When monoclinic HfPdCo₂Si₄ (Pm) (under 8 GPa pressure) is calculated with PBE, the volume is 13.3 Å³/atom. In the lab, unstrained La2TiO5 (Pnma) shows a volume of 15.46 Å³/atom (293 K, diffraction). We ran PBEsol on orthorhombic La₂TiO₅ (ε_biax = +2% in the (010) plane) and found that its volume is 15.4 Å³/atom. Experiment gives Ge (Fd-3m) a volume of 22.64 Å³/atom (298 K, diffraction). When simple cubic Ge (Pm-3m) is calculated with r2SCAN, the volume is 19.2 Å³/atom. When tetragonal RhNiCuAl (P4mm) is calculated with PBEsol, the volume is 12.2 Å³/atom. Experimentally, unstrained ZrN (Fm-3m) has a volume of 11.99 Å³/atom (diffraction). We ran optB88-vdW on rock salt ZrN (Fm-3m) (under uniaxial strain of +1.5% in the [001] direction) and found that its volume is 12.4 Å³/atom. When HfZr3O8 (Amm2) (-1% biaxial strain in the (001) plane) is calculated with PBEsol, the volume is 10.9 Å³/atom. We ran PBE on rhombohedral Zn₂TiSnO₆ (R3) and found that its volume is 11.3 Å³/atom. Measurements on BaFCl (P4/nmm) find a volume of 23.25 Å³/atom (diffraction). We ran PBEsol on matlockite-type BaFCl (P4/nmm) and found that its volume is 22.7 Å³/atom. Measurements on Ti (P63/mmc) find a volume of 17.66 Å³/atom (diffraction). We ran LDA on Ti (Fm-3m) and found that its volume is 16.1 Å³/atom. We ran PBEsol on orthorhombic InAlSbAs (Pmm2) and found that its volume is 28.5 Å³/atom. When rhombohedral MgZnO₂ (R-3m) (R-3m ordering, 25% unlike pairs) is calculated with PBE, the volume is 9.9 Å³/atom. We ran PET-MAD-S 1.6 (machine-learned potential) on Cd7Si (P4/mmm) and found that its volume is 20.8 Å³/atom. Measurements on YCd3 (Fm-3m) find a volume of 25.45 Å³/atom (diffraction). When cubic YCd₃ (Fm-3m) is calculated with r2SCAN, the volume is 22.7 Å³/atom. In the lab, Sc2O3 (Ia-3) shows a volume of 11.89 Å³/atom (296 K, diffraction). When cubic Sc2O3 (Ia-3) is calculated with MACE-MPA-0 (machine-learned potential), the volume is 12.2 Å³/atom. When tetragonal ZrCuSiAs (P4/nmm) is calculated with PBEsol, the volume is 15.8 Å³/atom. When orthorhombic AgGaSeS (I2₁2₁2₁) is calculated with PBEsol, the volume is 22.7 Å³/atom.